Simulation summary

Crystal; Space group; Case; Theory; Result; expt.
monoclinic ZnAg₂SiSSe₃; Cm; -; M06; calculated smallest direct gap 2.174 eV; -
rhombohedral Sn₆InCu; R-3; -2.4% uniaxial strain along [1-100]; DFT (r2SCAN); uniaxial stress, positive in tension 1.374 GPa; -
cubic CaSiO3 perovskite; Pm-3m; -0.75% biaxial strain in the (001) plane; DFT (LDA); calculated band gap 3.98 eV; -
tetragonal Ru₂SrGe₂; I4/mmm; -; DFT (LDA); formation energy -0.51 eV per atom; -
monoclinic C₆H₃Cl₂NO₂; P2₁/m; at 4 GPa; r2SCAN+D3(BJ); "lattice constant a 3.487 Å; lattice constant b 13.02 Å; lattice constant c 6.502 Å; density 2.179 g/cm³; mean distance to the nearest neighbour 1.266 Å; shortest distance from O to its first shell of neighbours 1.226 Å"; C6H3Cl2NO2 (P21/m): a = 3.812, b = 13.645, c = 6.898 Å (single crystal, 100 K, single-crystal X-ray diffraction, on the paper's own axes)
tetragonal Zn₂Nb₃; I4/mmm; on the lattice of Nb3Au2; SOGGA; calculated band gap 0.00 eV; -
orthorhombic Pb₂Y; Cmcm; -; BEEF-vdW; volume 29.5 Å³ per atom; volume = 27.77 Å³/atom (diffraction)
trigonal Ni₂Au₇; P-31m; -0.5% uniaxial strain along [1-100]; r2SCAN+rVV10+SOC; density of states within about 0.2 eV of the Fermi level 0.600 states/eV per atom; -
Sc5BSn3; P63/mcm; -; DFT-PBEsol; volume 20.3 Å³ per atom; -
monoclinic ZnMgRh₂Ti₂; C2/m; -; MACE-MPA-0 (machine-learned potential); volume 15.6 Å³ per atom; -
K2CuAuF6; I4/mmm; -; DFT (LDA); density of states within about 0.2 eV of the Fermi level 0.211 states/eV per atom; -
orthorhombic Ca₄Cs₄AsPSb₂; Aem2; -; DFT-PBEsol; volume 38.4 Å³ per atom; -
tetragonal Ga₂AuRh₄Fe; P4/mmm; +3% biaxial strain in the (001) plane; DFT (LDA); "density of states within about 0.2 eV of the Fermi level 0.702 states/eV per atom; spin polarisation near the Fermi level -16.15 %; largest spin moment on one atom 3.087 μB; magnetocrystalline anisotropy (positive for an easy axis) 0.044 meV/atom; magnetocrystalline anisotropy per volume (positive for an easy axis) 0.516 MJ/m³; orbital moment of the most magnetic element 0.067 μB"; -
tetragonal Pt₁₀SnTiP₂; I4/mmm; -; DFT (r2SCAN); volume 15.6 Å³ per atom; -
triclinic C₂₀H₁₃Br₂P; P-1; -; PET-OMat-S+D3(BJ) (machine-learned potential); volume 11.5 Å³ per atom; volume = 11.92 Å³/atom (170 K, diffraction)
tetragonal AgRu₄Nb₃; I4/mmm; -; DFT-PBEsol; "density of states within about 0.2 eV of the Fermi level 0.379 states/eV per atom; shear modulus (Hill average) 94.69 GPa; Young's modulus (Hill average) 251.7 GPa; elastic constant C11 392.5 GPa; elastic constant C12 159.6 GPa; elastic constant C13 192.3 GPa"; -
YNi4GaAl2; R-3m; -; DFT (r2SCAN); volume 14.3 Å³ per atom; -
PbMg5Se4Te2; P3m1; -; PET-OMat-S (machine-learned potential); volume 31.4 Å³ per atom; -
In4GaN5; I-4m2; -; DFT-PBEsol; bulk modulus 143 GPa; -
hexagonal InCuHf; P-62m; +1% biaxial strain in the (0001) plane; BLYP; "density of states within about 0.2 eV of the Fermi level 0.465 states/eV per atom; energy relative to the unstrained cell 1.594 meV/atom; mean in-plane stress, positive in tension 1.132 GPa"; -
Mn2SiGe; P21; -; DFT (r2SCAN); net magnetic moment 1.07 μB per atom; MnSi0.5Ge0.5 (alloy, B20 cubic chiral, P213): saturation moment per atom = 0.5 μB (high-field magnetization)
rhombohedral RbLuO₂; R-3m; on the lattice of LuAuO2; hybrid DFT (HSE06); calculated band gap 1.38 eV; -
N; P-1; -; rev-vdW-DF2; volume 20.4 Å³ per atom; -
tetragonal Ag₃MnSe₄; I-42m; spins ferromagnetic; hybrid DFT (HSE06); largest spin moment on one atom 3.638 μB; -